At the DFT-PBEsol level, CdPbSe2 (P3m1, #156) shows a theoretical band gap of 0.90 eV.
At the GLLB-SC level, LiNaNb2O6 (R3, #146) (shear strain of +2.25% between the [0001] and [1-100] directions) shows a theoretical smallest direct gap of 5.526 eV.
At the DFT-r2SCAN level, a sheet of VTe2 shows a magnetic moment of 0.33 μB per atom.
According to r2SCAN+D3(BJ)-ATM, HfNbO8Ti2 (Cmm2, #35) (shear strain of +3% between the [100] and [001] directions) has a magnetic moment of 0.08 μB per atom.
According to DFT-PBE, CGe3 (P-6m2, #187) has a lowest optical phonon at the zone centre (negative if imaginary) of 50.57 cm⁻¹.
According to vdW-DF-cx, CoNi3Si4 (Pm, #6) has a density of states within about 0.2 eV of the Fermi level of 0.290 states/eV per atom.
At the RPBE level, As (Pm-3m, #221) shows a density of states within about 0.2 eV of the Fermi level of 0.429 states/eV per atom and a mean Fermi velocity of 16.12 10⁵ m/s.
According to DFT-PBEsol, Ta5MoC6 (C2/m) (at 10 GPa) has a longest distance from Mo to its first shell of neighbours of 2.193 Å and a change in volume of -2.701 %.
According to DFT (LDA), CoMoSi (F-43m, #216) has a magnetic moment of 0.00 μB per atom.
At the PET-MAD-S 1.6 (machine-learned potential) level, monoclinic O3W (P2_1/c, #14) (under uniaxial strain of +1% in the [010] direction) (remark: doubtful) shows an energy relative to the unstrained cell of 0.593 meV/atom and a uniaxial stress, positive in tension of 0.338 GPa.
According to PET-MAD-S 1.6+D3(BJ) (machine-learned potential), InN4Sc2Y (I4/mmm, #139) (shear strain of +4.5% between the [110] and [001] directions) has a lowest optical phonon at the zone centre (negative if imaginary) of 160.2 cm⁻¹.
According to PET-OMat-S (machine-learned potential), Al3Pd12Zn (P4/mmm, #123) has a volume of 14.9 Å³ per atom.
In the lab, SiC (F-43m) shows a smallest direct gap of 6.0 eV (3C, 298 K). At the DFT (LDA) level, 3C-SiC (F-43m) shows a theoretical smallest direct gap of 4.532 eV.
According to DFT-PBE, MoSi6W2 (C222, #21) (+2.4% (100) biaxial strain) has a lattice constant a of 4.563 Å, a lattice constant b of 8.197 Å, a lattice constant c of 6.797 Å, a density of 8.259 g/cm³, a mean distance to the nearest neighbour of 2.618 Å and a shortest distance from Mo to its first shell of neighbours of 2.625 Å.
At the DFT-PBEsol level, Ni2AuIn3 (Cccm) shows a volume of 18.6 Å³ per atom.
According to MACE-MPA-0+D3(BJ) (machine-learned potential), 2H-AlP ((11-20) biaxial strain, ε∥ = -3.6%, ε⊥ = 0) has a lowest optical phonon at the zone centre (negative if imaginary) of 86.07 cm⁻¹.
At the MACE-MPA-0 (machine-learned potential) level, LaO6ScY2 (R3, #146) (+2% [11-20] uniaxial strain, lateral dimensions fixed) shows an energy relative to the unstrained cell of 4.373 meV/atom and a uniaxial stress, positive in tension of 4.727 GPa.
According to AM05, double perovskite MgO6Pb2Te (Fm-3m, #225) (+1.5% (001) biaxial strain) (remark: doubtful) has a hole mass (harmonic mean over directions) of 1.520 m_e.
At the MS2 level, AlInP2 (P-4m2, #115) shows a hole mass (harmonic mean over directions) of 0.290 m_e.
At the DFT-PBEsol level, BN2Sc (P4/mmm, #123) shows an elastic constant C33 of 362.1 GPa and an elastic constant C44 of 113.6 GPa.
Measurements on HfO2 (Fm-3m) find a static permittivity of 22 (single crystal, 298 K, stabilized with 15% yttria). At the DFT-r2SCAN level, cubic HfO2 (Fm-3m, #225) shows a static dielectric constant of 34.8.
Experiment gives O2Sn (P42/mnm) at ambient pressure a shear modulus of 98 GPa (polycrystal, ultrasonic), a Young's modulus of 230 GPa (typical, dense ceramic), a C12 of 177.2 GPa (single crystal) and a C13 of 156 GPa (single crystal, ultrasonic pulse superposition). Experiment gives O2Sn (cassiterite (rutile structure), P42/mnm) at ambient pressure a C11 of 261.7 GPa (298 K). At the DFT-PBE level, tetragonal rutile O2Sn (external pressure of 5 GPa) shows a shear modulus (Hill average) of 85.85 GPa, a Young's modulus (Hill average) of 225.1 GPa, an elastic constant C11 of 233.8 GPa, an elastic constant C12 of 173.8 GPa and an elastic constant C13 of 149.3 GPa.
According to DFT-PBEsol, a sheet of HfZrSeS3O2 (+1% biaxial strain in its plane) (remark: doubtful) has an electron affinity of 4.28 eV.
At the DFT-PBEsol level, CoFe2Ni (P2/m, #10) shows a lattice constant a of 2.410 Å, a lattice constant b of 3.930 Å, a lattice constant c of 4.657 Å, a density of 8.759 g/cm³, a mean distance to the nearest neighbour of 2.400 Å and a β of the conventional cell of 99.79 °.